Calculations on Ca2Rh (space group #62) with PBEsol yield a transverse speed of sound in a polycrystal of 2.029 km/s and an elastic Debye temperature of 234.6 K.

With r²SCAN, we obtain for MnCo2Pd9 (space group #123) a transverse speed of sound in a polycrystal of 2.389 km/s and an elastic Debye temperature of 327.9 K.

With PBEsol, we obtain for Mn7Ga (space group #139) a transverse speed of sound in a polycrystal of 3.110 km/s and an elastic Debye temperature of 469.1 K.

Calculations on FePt5 (space group #123) with r²SCAN yield a transverse speed of sound in a polycrystal of 1.961 km/s and an elastic Debye temperature of 267.4 K.

With PET-OMat-S (machine-learned potential), we obtain for Pd4In3Sn3 (space group #6) a transverse speed of sound in a polycrystal of 1.584 km/s and an elastic Debye temperature of 192.2 K.

Calculations on TiCo3B2 (space group #191) with PBEsol yield a transverse speed of sound in a polycrystal of 4.514 km/s and an elastic Debye temperature of 706.1 K.

In experiments on MgTiO3 (R-3), the Debye temperature is 687 K (from elastic constants, from the density and sound velocities measured by Liebermann). In experiments on MgTiO3 (ilmenite structure, R-3), the transverse speed of sound is 4.49 km/s (polycrystal). With PBEsol, we obtain for MgTiO3 (space group Cmcm) a transverse speed of sound in a polycrystal of 4.127 km/s and an elastic Debye temperature of 648.0 K.

Calculations on Li2HgSiS3Se (space group #9) with PET-OMat-S (machine-learned potential) yield a transverse speed of sound in a polycrystal of 2.069 km/s and an elastic Debye temperature of 244.4 K.

With GFN1-xTB (tight binding), we obtain for Pb3HgTe4 (space group C2/c) (P1 order with 42% unlike pairs) a transverse speed of sound in a polycrystal of 2.086 km/s and an elastic Debye temperature of 224.5 K.

Calculations on TaCoIrAl5 (space group #1) with MACE-MPA-0 (machine-learned potential) (remark: doubtful: it relaxed to a cell whose proportions differ from the given one's by over 8%) yield a transverse speed of sound in a polycrystal of 2.418 km/s and an elastic Debye temperature of 332.5 K.

Calculations on Ir4N (space group Pm-3m) with r²SCAN (remark: doubtful: two programs disagree under PBEsol) yield a transverse speed of sound in a polycrystal of 1.724 km/s and an elastic Debye temperature of 245.5 K.

Calculations on Ta2NbC3 (space group #65) with PET-OMat-S (machine-learned potential) yield a transverse speed of sound in a polycrystal of 3.804 km/s and an elastic Debye temperature of 561.1 K.